Computed values

* Y3PtIn3Sn2(10-10) slab in P-62m, no. 189, thickness t = 19.5 Å: r²SCAN calculated band gap 0.0 eV
* α-vanadium pentoxide(100) slab, thickness t = 8.8 Å: SG4 electron affinity 5.6 eV [lab value: V2O5 (Pmmn): electron affinity = 6.46 eV]
* A15 Mo3Sn, substitutional Hf on the Mo site, 1 in every 24 substituted: PET-OMat-S (machine-learned potential) substitution energy -0.6 eV
* Ca2O2Cl3 in C2/m, no. 12: r²SCAN volume 22 Å³/atom
* Sc5HfN6 in C2/m, no. 12: PET-OMat-S (machine-learned potential) (remark: without LO-TO splitting) highest zone-center phonon 619 cm-1
* Al2Ge2O7(001) slab in C2/c, no. 15, thickness t = 9.1 Å: SCAN electron affinity 4.3 eV
* Ca3RhCu in Pmmn, no. 59: SOGGA (remark: doubtful) density of states within about 0.2 eV of the Fermi level 0.560 states/eV per atom
* γ-cesium lead iodide: PET-MAD-S 1.6 (machine-learned potential) volume 46 Å³/atom [lab value: volume = 44.51 Å³/atom (295 K, diffraction)]
* Ba2AgGa3 in Fmmm, no. 69, substitutional K on the Ba site (next to 2 Ag and 10 Ga), 1 in every 8 substituted: GGA-PBEsol substitution energy 1.4 eV
* Ca2Mg3Pd in R-3m, no. 166: WC bulk modulus 43 GPa
* CaRh2GeP(100) slab in I4mm, no. 107, thickness t = 8.0 Å: rVV10 work function 4.2 eV
* spinel nickel germanate, substitutional Se on the Ge site, 1 in every 8 substituted: r²SCAN lattice constant a 8.254 Å, mean distance from the doped site to its 4 nearest neighbours 1.948 Å, change in volume per atom 1.166 %
* Ca3Pt4Si2 in C2/m, neutral Pt vacancy (3-fold site), 27-atom cell, from the pure elements: SCAN+rVV10 (remark: doubtful: it includes the strain energy of another functional's geometry) formation energy 2.5 eV
* Sr2PdCuAs2(11-20) slab in P-6m2, no. 187, thickness t = 6.3 Å: HSE (remark: doubtful: it includes the strain energy of another functional's geometry) surface energy 1.0 J/m2
* Ag2In in P-62m, no. 189, substitutional Al on the In site (site 1 of 2), 1 in every 9 substituted: HSE substitution energy 0.0 eV
* niobium disulfide (NbS2) in Cm, no. 8: HSE06+D3(BJ) calculated band gap 0.0 eV [lab value: NbS2 (P63/mmc): band gap = 0 eV (a metal, no gap)]